DFT results

DFT-HSE06 predicts that the neutral phosphorus vacancy in AsB$_{4}$P$_{2}$Sb (space group P-4m2) (relative to the pure elements, supercell of 32 atoms) (remark: doubtful: it includes the strain energy of another functional's geometry) has an E$_{f}$ of 5.18 eV. r2SCAN+D3(BJ) predicts that B substituting for Se in a sheet of Pd2Te2SeS (1 in 4) has a unit-cell parameter a of 3.771 Å, a height difference Δz between the highest and lowest atoms of 7.964 Å, an average distance from the dopant site to its 3 nearest neighbors of 2.121 Å and a relative change in area per atom of -2.607 %. DFT-r2SCAN predicts that the (100) surface of NbPd$_{7}$ (space group I4/mmm) (thickness t = 5.9 Å) has a work function φ of 4.72 eV. DFT-HSE06 gives a neutral cobalt-on-scandium antisite defect in Co$_{4}$ScZn (space group F-43m) (periodic cell with 24 atoms) a DOS within ~0.4 eV of E$_{F}$ of 0.370 states/eV per atom, a spin polarization near the Fermi level of -21.19 %, a cell spin magnetic moment of 27.65 Bohr magnetons and a largest local spin magnetic moment μ$_{spin}$ of 2.239 Bohr magnetons. r2SCAN+D3(BJ) predicts that Y2Sc4InGaC2 (space group I4/mmm) has a ΔH$_{f}$ of -0.78 eV atom⁻¹. PET-MAD-S 1.6+D3(BJ) (machine-learned potential) gives C$_{2}$F$_{4}$LuSc$_{3}$ (space group Cm) (remark: doubtful: it relaxed to a cell whose proportions differ from the given one's by over 8%) a K$_{0}$ of 89 GPa. PBEsol+DMFT gives a zinc dopant on a tin site in SnTi$_{3}$ (space group Pm-3m) (dopant: Zn, 25%) a largest persistent d-electron local moment in the paramagnet of 0.305 Bohr magnetons and a largest equal-time local magnetic moment of any d shell of 1.704 Bohr magnetons. vdW-DF-cx predicts that A15 V3Pt (space group Pm-3n) has an atomic volume of 13.6 A^3/atom. In the lab, V3Pt (Pm-3n) shows a volume of 13.95 Å³/atom (diffraction). DFT-PBEsol predicts that a titanium dopant on a gold site in L12 AuCu$_{3}$ (sublattice concentration 1/8) (remark: doubtful) has an energy of substitution of 0.13 eV. r2SCAN+D3(BJ) predicts that a gold dopant on a platinum site (site 3 of 4) in AlNb$_{2}$Pt$_{9}$ (space group P4/mmm) (sublattice concentration 1/18) has an energy of substitution of 1.46 eV. DFT-r2SCAN gives the (101) surface of NiAuSn4 (space group P4/mmm) (14.9 Å film) a work function φ of 4.31 eV. MS-B86bl predicts that a neutral Y vacancy in SrCa2YSe4 (space group P2/m) (32-atom cell, from the pure elements) (remark: doubtful: it includes the strain energy of another functional's geometry) has an E$_{f}$ of 0.76 eV. DFT-HSE06 gives the neutral aluminum vacancy (site 1 of 3) in Ag$_{3}$Al$_{6}$Zn (space group P-3m1) (relative to the pure elements, supercell of 40 atoms) (remark: doubtful: it includes the strain energy of another functional's geometry) an E$_{f}$ of 0.99 eV. DFT-HSE06 gives the (11-20) surface of CoGa$_{4}$Ru$_{2}$Sc (space group R-3m) (thickness t = 10.6 Å) a DOS within ~0.2 eV of E$_{F}$ of 0.392 states/eV per atom. DFT-HSE06 predicts that Cl$_{3}$K$_{2}$Tl (space group Immm) has a ΔH$_{f}$ of -1.75 eV atom⁻¹. DFT-HSE06 gives the neutral hafnium vacancy in Cr$_{3}$Hf$_{2}$Ir (space group P6$_{3}$/mmc) (relative to the pure elements, supercell of 36 atoms) (remark: doubtful: it includes the strain energy of another functional's geometry) an E$_{f}$ of 4.28 eV. DFT-HSE06 predicts that Al$_{3}$Ca$_{2}$GaNi$_{4}$ (space group C222) has a DOS within ~0.4 eV of E$_{F}$ of 0.383 states/eV per atom. optB88-vdW gives the (10-10) surface of PtPd2Au (space group R-3m) (8.0 Å film) a DOS within ~0.2 eV of E$_{F}$ of 1.509 states/eV per atom. DFT-HSE06 gives the (001) surface of Au$_{2}$Y (space group I4/mmm) (thickness t = 8.9 Å) (remark: doubtful: it includes the strain energy of another functional's geometry) a γ$_{surf}$ of 1.38 J/m^2. DFT-PBEsol predicts that the neutral niobium vacancy in AsNbOY (space group P4/nmm) (periodic cell with 32 atoms) has a DOS within ~0.4 eV of E$_{F}$ of 0.355 states/eV per atom. DFT-PBEsol gives a neutral Mo-on-Rh antisite (next to 4 Mo and 8 Rh) in MoRh2 (space group Cmcm) (36-atom cell, Rh-rich) an E$_{f}$ of 1.21 eV. MACE-MPA-0 (machine-learned potential) gives an yttrium dopant on a calcium site in BaCaS$_{2}$ (space group P6$_{3}$/mmc) (sublattice concentration 1/8) an energy of substitution of -0.27 eV. mBJ gives AgBa$_{4}$F$_{4}$Li$_{2}$NaTe$_{4}$ (space group I-42m) a hole effective mass (harmonic mean over directions) of 0.923 mₑ. DFT-HSE06 gives the (11-20) surface of Pd3Ge4 (space group R-3m) (7.9 Å film) (remark: doubtful: it includes the strain energy of another functional's geometry) a γ$_{surf}$ of 0.95 J/m^2. HISS gives the (010) surface of AsBa$_{2}$NZn (space group P2$_{1}$/m) (thickness t = 8.3 Å) a valence band maximum below the vacuum level of 3.32 eV. rVV10 gives the neutral tellurium vacancy (site 1 of 3) in Hf$_{2}$Se$_{3}$Te$_{3}$Ti (space group P3m1) (periodic cell with 36 atoms) a DOS within ~0.4 eV of E$_{F}$ of 0.408 states/eV per atom. DFT-r2SCAN predicts that a neutral Nb-on-Ta antisite in TaNb2Mn3 (space group P4/mmm) (24-atom cell, from the pure elements) has an E$_{f}$ of 0.29 eV. r2SCAN+D3(BJ)-ATM gives a sodium dopant on a silicon site in zirconium orthosilicate (space group I4$_{1}$/amd) (sublattice concentration 1/6) an energy of substitution of 12.16 eV. r2SCAN+SOC predicts that Lu substituting for Pt (next to 6 Te) in mitrofanovite Pt3Te4 (space group R-3m) (1 in 21) has a DOS within ~0.4 eV of E$_{F}$ of 0.366 states/eV per atom. DFT-HSE06 gives the (11-20) surface of Hg$_{2}$STe$_{2}$Zn (space group P3m1) (thickness t = 8.7 Å) a computed band-gap energy of 1.70 eV. SOGGA predicts that gadolinium oxide chloride (space group P4/nmm) has a largest local spin magnetic moment μ$_{spin}$ of 6.783 Bohr magnetons. r2SCAN+D3(BJ) predicts that Sb substituting for S (site 1 of 4) in Ga5Al3Se4S4 (space group P3m1) (1 in 12) (remark: doubtful) has a cell spin magnetic moment of 0.125 Bohr magnetons and a largest local spin magnetic moment μ$_{spin}$ of 0.030 Bohr magnetons.